Calculated properties

compound & space group & case & functional & remark & result & observed \\
\hline
In2Sc2Cd2O7N & R3m & far pair & DFT (PBE) & doubtful: it includes the strain energy of another functional's geometry & energy change ΔE on forming the pair from isolated defects -0.122 eV & - \\
In4GaP3Sb2 & R3m & (11-20) face, 6.4 Å thick film & DFT (PBE) & - & ionisation energy 4.82 eV & - \\
Cs3RbCl4 & Cmmm & neutral Cl self-interstitial (Cl_i), pure-element reservoirs, 32-atom supercell & DFT-LDA & doubtful: it includes the strain energy of another functional's geometry & formation energy E_f 0.04 eV & - \\
hexagonal zinc telluride & P63mc & - & HSE06@PBE & - & computed energy band gap 1.99 eV & ZnTe (P63mc): band gap = 2.3 eV (nanostructure, micro-photoluminescence of single nanowires at room temperature) \\
In2AlGaP4 & Cm & (010) surface, 8.1 Å film & PBE0@PBE & - & conduction band minimum below the vacuum level 3.45 eV & - \\
InGaAl2O6 & R3 & - & RPBE & doubtful: it includes the strain energy of another functional's geometry & formation energy per atom -2.06 eV per atom & - \\
NbMoCN & P63mc & B substituting for C, 1 in 8 & DFT (PBE) & - & energy of substitution 0.53 eV & - \\
CaCdZn2O4 & Amm2 & - & BLYP+D3 & - & formation energy per atom -2.01 eV per atom & - \\
LaAlO3 & Cmcm & Mg substituting for Al (site 2 of 2), 1 in 6 & DFT (r2SCAN) & - & net spin magnetisation per cell 1 μ_B; maximum local spin moment 0.187 μ_B & - \\
NaCl-type strontia & - & (110) face, 5.4 Å thick film & DFT (r2SCAN) & doubtful: it includes the strain energy of another functional's geometry & surface energy 1.48 J/m2 & - \\
ilmenite-type MgSnO3 & R-3 & Ta substituting for Sn, 1 in 8 & DFT (PBE) & - & computed largest spacing between adjacent energy levels near the Fermi level 2.765 eV; computed ε(lowest unoccupied) − ε(highest occupied) 0.000 eV & MgSnO3 (phase not stated): optical gap = 3.38 eV (film, direct allowed, spray-deposited from 1:1 Mg:Sn solution, annealed at 500 C, Tauc plot) \\
ScIn2AlN4 & Cm & (010) surface, 5.1 Å film & DFT (r2SCAN) & - & surface energy 1.69 J/m2 & - \\